Computed values

formula	space group	system	experiment	functional	average volume per atom [Å3/atom]
rhombohedral ZnRb4P2	R-3m	-	-	MACE-MPA-0 (machine-learned potential)	39
tetragonal Zn3MgO4	P-4m2	biaxially strained by +1% in the (001) plane	-	vdW-DF2	13
scheelite-type VScO4	-	-	VScO4 (I41/amd): volume 11.72 Å³/atom (diffraction)	r²SCAN	10
tetragonal ZnAu3Y4	P4/mmm	-	-	vdW-DF3-opt1	22
hexagonal Cu5Sc	P6/mmm	-	-	mBEEF	14
monoclinic RhRu2	C2/c	-	-	PET-OMat-S (machine-learned potential)	14
hexagonal PbS2	P6_3mc	-	-	r²SCAN+D3(BJ)	24
monoclinic CrNb6	C2/m	-0.5% uniaxial deformation along [100]	-	GFN1-xTB (tight binding)	17
tetragonal Na2KSbO4	I-42m	-	-	r²SCAN	16
L10 PtNi	P4/mmm	-	-	HSEsol	13
TaPt2S5Te	Cm	-	-	rVV10	22
chalcopyrite ZnGeAs2	I-42d	-1% uniaxial strain along [100]	unstrained ZnGeAs2 (I-42d): volume 22.40 Å³/atom (diffraction)	HSE06	23